Calculated properties

| compound | symmetry | case | method | result | observed |
|---|---|---|---|---|---|
| Sc4PtZnAlGa | R3m | - | MACE-MPA-0 (machine-learned potential) | formation energy per atom -0.68 eV atom⁻¹ | - |
| C5H3ClN2O2 | P1 | at 2 GPa | r²SCAN+D3(BJ) | mean atomic volume 10.1 Å^3/atom | C5H3ClN2O2 (P1) at ambient pressure: volume 11.50 Å³/atom (100 K, diffraction) |
| Rb2N2F | C2/m | on the lattice of K2N2F | DFT-r2SCAN | reflectance at 589 nm 0.220 %; refractive index at a wavelength of 589 nm 0.919; extinction coefficient at 589 nm 0.039; refractive index at a wavelength of 193 nm 1.576; extinction coefficient at 193 nm 0.067 | - |
| fergusonite TaLuO4 | No. 15 | +1% isotropic strain within the (100) plane | DFT-PBEsol | mean atomic volume 11.9 Å^3/atom | unstrained TaLuO4 (P2/c): volume 11.92 Å³/atom (diffraction) |
| Heusler Fe2MnSi | - | -2% isotropic strain within the (001) plane | DFT-PBEsol | calculated bandgap 0.00 eV | - |
| MoTi2ZrN4 | No. 160 | -1% isotropic strain within the (0001) plane | DFT-r2SCAN | (0001) out-of-plane strain 0.968 % | - |
| Pb4CdS5 | No. 139 | in the CdPb4Se5 lattice | HSEsol | electron effective mass 0.28 m_0 | - |
| SnTe | No. 62 | +2.4% isotropic strain within the (100) plane | r²SCAN+rVV10 | largest Te–ligand distance in the first coordination shell 3.003 Å; (100) out-of-plane strain -0.911 % | - |
| Ta2SrPb3O9 | No. 164 | - | AM05 | calculated Eg^dir 2.562 eV | - |
| SnP | No. 166 | - | r²SCAN+D3(BJ) | density of electronic states g(E) within roughly 0.2 eV on either side of the Fermi level 0.038 states/eV per atom; Voigt–Reuss–Hill shear modulus 23.59 GPa; Hill Young's modulus EH 58.38 GPa; elastic tensor component C11 110.3 GPa; elastic tensor component C12 30.42 GPa; elastic tensor component C13 13.79 GPa | - |
| Ga2NiRh2MnTi2 | No. 115 | - | DFT-r2SCAN | elastic tensor component C33 279.7 GPa; elastic tensor component C44 114.2 GPa; VRH Poisson's ratio 0.312; isotropic aggregate VP 6.097 km s⁻¹; aggregate shear-wave velocity VS 3.186 km s⁻¹; Debye temperature derived from elastic moduli 448.6 K | - |
| Sn2Fe2Ag4Se7S | No. 6 | at 4 GPa | r²SCAN+rVV10 | magnetic moment per atom 0.00 Bohr magnetons per atom | - |
| Cu3FeTa4 | No. 123 | - | DFT-r2SCAN | mean atomic volume 14.6 Å^3/atom | - |
| Mg2SnSiAs4 | I-4 | -1% biaxial strain in the (100) plane | DFT-PBEsol | electron effective mass 0.10 m_0 | - |
| MgCu5O6 | P4mm | at 3 GPa | r²SCAN+rVV10 | theoretical density 5.536 g cm⁻³; mean distance to the closest neighbouring atom 1.925 Å; average Cu-site bond length (4 nearest neighbors) 1.925 Å | - |
| AuLa | No. 194 | - | MACE-MPA-0 (machine-learned potential) | formation energy per atom -0.72 eV atom⁻¹ | - |